Computed values

Zn2GeSi2O8 (C2/m); hybrid DFT (HSE06); a-axis lattice constant: 12.19 Å; lattice constant b: 2.815 Å; cell parameter along the c axis: 9.283 Å
Rb2AgNbSe4 (Fddd); DFT-PBEsol; a-axis lattice constant: 5.997 Å; lattice constant b: 13.82 Å; cell parameter along the c axis: 24.10 Å; ρ$_{calc}$: 4.574 g/cc; average nearest-neighbour interatomic distance: 2.709 Å; minimum interatomic distance: 2.416 Å [observed: a = 6.085, b = 13.92, c = 24.33 Å (diffraction, on the paper's own axes)]
BeCdSSe (P3m1, #156); hybrid DFT (HSE06); a-axis lattice constant: 3.831 Å; cell parameter along the c axis: 6.606 Å; ρ$_{calc}$: 4.598 g/cc; average nearest-neighbour interatomic distance: 2.295 Å; minimum interatomic distance: 2.194 Å
CdGaSbTe (R3m, #160); DFT (r2SCAN); a-axis lattice constant: 4.445 Å; cell parameter along the c axis: 22.34 Å